Si5C3Ge2 (I-4m2, No. 119), under biaxial strain of +1.6% in the (001) plane
functional: DFT-PBEsol
DOS within ~0.2 eV of EF: 0.149 states/eV per atom
average in-plane stress (tensile positive): 2.813 GPa

MnFe2Si (Fm-3m)
functional: DFT (LDA)
DOS within ~0.2 eV of EF: 1.010 states/eV per atom
average electron speed at the Fermi level: 1.362 10⁵ m/s
spin polarization near the Fermi level: 96.29 %
largest atomic spin magnetic moment: 2.287 Bohr magnetons

ordered TaGe0.25Sn0.75 (P-43m, No. 215)
functional: hybrid DFT (HSE06)
remark: doubtful
DOS within ~0.2 eV of EF: 0.551 states/eV per atom

InAl3As3N (Pm, No. 6)
functional: r²SCAN+SOC
computed band gap Eg: 0.00 eV

ordered ScTe0.5Se0.5 (P-6m2, No. 187)
functional: DFT (LDA)
remark: without LO-TO splitting
ω_max(Γ): 263 cm-1

TiPt5 (Cmmm, No. 65)
functional: AM05
DOS within ~0.2 eV of EF: 0.836 states/eV per atom

ordered Li3Sb0.25As0.75 (Pm-3m, No. 221)
functional: DFT-PBEsol
V/N: 14.8 Å^3/atom

LaAu2Zn2B (P4/mmm, No. 123)
functional: DFT-PBEsol
V/N: 17.7 Å^3/atom

Al2In2PAsSb2 (Fmm2), +2% uniaxial strain along [100]
functional: hybrid DFT (HSE06)
computed smallest valence-to-conduction band gap at the same k-point: 0.975 eV
energy relative to the unstrained structure: 2.951 meV per atom
stress along the uniaxial loading direction (positive for tension): 1.681 GPa

CoSn2I6 (C2/m, No. 12), in the CoPb2I6 lattice
functional: DFT (r2SCAN)
largest atomic spin magnetic moment: 2.541 Bohr magnetons

In2SnS5 (P1)
functional: hybrid DFT (HSE06)
computed smallest valence-to-conduction band gap at the same k-point: 2.498 eV

ordered CsSnCl2.5I0.5 (Amm2, No. 38), (001) plane strained biaxially by +2%, remaining dimensions unchanged
functional: revTPSS
computed smallest valence-to-conduction band gap at the same k-point: 1.661 eV

Ag2PbO2 (C2/c), -1.2% biaxial strain in the (010) plane
functional: r²SCAN+rVV10
V/N: 17.0 Å^3/atom
experiment: unstrained Ag2PbO2 (C2/c): volume = 17.34 Å³/atom (diffraction)

KBa2TlI6 (R3, No. 146)
functional: HSE06+BSE
lowest direct exciton binding energy: 1.028 eV
EX (lowest bright state): 3.737 eV
n_BSE(589 nm): 2.112

CsKWO2F4 (Cm, No. 8), under biaxial strain of +3% in the (001) plane
functional: DFT-PBEsol
remark: doubtful: two programs disagree under PBEsol
V/N: 19.1 Å^3/atom

ordered GaP0.8Sb0.2 (R3m, No. 160), at 3 GPa
functional: PET-MAD-S 1.6 (machine-learned potential)
V/N: 21.0 Å^3/atom